Calculated properties

| Compound | Symmetry | Method | Remark | Computed electronic band gap [eV] | lab value |
|---|---|---|---|---|---|
| Bi2TlO4Br | P4/mmm | r²SCANh | - | 2.37 | - |
| Cs3Sc2Br9 (cesium scandium bromide) | P-3m1 | HSE06 with spin-orbit coupling | - | 4.00 | - |
| GaSeBr | P2_1/c | DD-r²SCANH with spin-orbit coupling | - | 4.16 | - |
| Ti4MoAl3 | I4/mmm | r2SCAN meta-GGA | - | 0.00 | - |
| ordered BSe0.5S0.5 | R3m | HSE06 hybrid DFT | - | 2.80 | - |
| KV3O5 (potassium vanadium oxide) | P2_1 | r²SCAN+U | - | 1.15 | - |
| Ag2KBS3 | P2/c | r2SCAN meta-GGA | - | 2.00 | - |
| LiCrVF6 (lithium chromium vanadium fluoride) | P-31c | DFT (PBE) | - | 0.19 | - |
| ordered K2SbBr1.5Cl4.5 | P-1 | HSEsol | - | 0.79 | - |
| AlSrSiH | P3m1 | HSE06 hybrid DFT | - | 1.12 | optical gap = 0.63 eV (at an unstated temperature, by optical absorption) |
| NaCuHf(CN2)3 | P63 | r²SCANh | - | 2.74 | - |
| La2C3N6 | C2/m | r²SCAN+rVV10 | - | 3.00 | - |
| Cs2MoSe4 (cesium molybdenum selenide) | I4_1/a | r2SCAN meta-GGA | - | 1.93 | - |
| Tl3SbS4 | P-1 | DFT (PBE) | - | 1.57 | - |
| CaDyScSe4 (calcium dysprosium scandium selenide) | P2/m | HSE06 hybrid DFT | 4f levels left out | 1.78 | - |
| KMn3O6 (potassium manganese oxide) | Cmcm | r²SCAN+U | - | 1.28 | - |